First-principles data

* ordered HgS0.5Se0.5 (P3m1, No. 156), +1% biaxial strain in the (0001) plane: PBE cell volume per atom 29.1 Å³ per atom
* InP (P-6m2, No. 187): PBEsol cell volume per atom 20.9 Å³ per atom; vs measured: InP (F-43m): volume = 25.41 Å³/atom (diffraction)
* AgAu2In3Sn6 (Cm, No. 8): PBE average DOS within approximately ±0.4 eV of the Fermi level 0.444 states/eV per atom
* Hg3Pt3SnZn (Pmm2, No. 25): PET-OMat-S (machine-learned potential) ΔHf -0.01 eV/atom